DFT results

compound	symmetry	case	theory	remark	result	measured
SrMg2AuGa	I4mm	-	MS2	-	density of states within about 0.2 eV of the Fermi level 0.618 states/eV per atom	-
W3VGeSi7	P4mm, tetragonal	-	vdW-DF3-opt2	-	density of states within about 0.4 eV of the Fermi level 0.240 states/eV per atom	-
Mg3BN3	P63/m, hexagonal	-	WC	-	hole mass (harmonic mean over directions) 1.903 m_e	-
CsNaK4I6	C2/m, monoclinic	-	rev-vdW-DF2	-	mean electron effective mass 0.32 electron masses	-
CdGaAlSSe3	P1, triclinic	-1% biaxial strain parallel to (001)	PBEsol	-	energy relative to the unstrained cell 0.652 meV/atom; mean in-plane stress, positive in tension -0.434 GPa	-
MgScHf	P4/nmm, tetragonal	-	PBEsol	-	elastic constant C33 89.82 GPa; elastic constant C44 55.40 GPa; Drude plasma energy (mean over directions) 3.376 eV; Drude plasma energy (in the basal plane) 3.886 eV; Drude plasma energy (along c) 1.995 eV; resistivity times mean free path, ρλ (mean over directions) 17.45 10⁻¹⁶ Ω m²	-
Ca2ZrMnO6	Fm-3m, cubic	-	r2SCAN	not the ground state; doubtful	hole mass (harmonic mean over directions) 1.211 m_e	-
CaYSi2	Amm2, orthorhombic	-	PET-OMAD-S (machine-learned potential)	-	lowest optical phonon at the zone centre (negative if imaginary) 162.6 cm⁻¹	-
Ge5Si2C	Cmm2, orthorhombic	-	GFN1-xTB (tight binding)	-	volume 20.4 Å³ per atom	-
Li3N	Pm-3m, cubic	-2% [001] uniaxial strain	DD-r2SCANH	-	calculated band gap 2.26 eV	unstrained Li3N (P6/mmm): band gap 2.2 eV (300 K)
FeCo4Ni	P3m1	-	HSE06	-	density of states within about 0.2 eV of the Fermi level 0.437 states/eV per atom; spin polarisation near the Fermi level -50.01 %; largest spin moment on one atom 3.114 μB	-
alpha-ZnP2	P43212	+1.5% shear strain between [001] and [100]	r2SCAN+D3(BJ)	-	calculated band gap 1.63 eV	unstrained ZnP2 (P41212): band gap 2.14 eV (300 K, indirect absorption edge)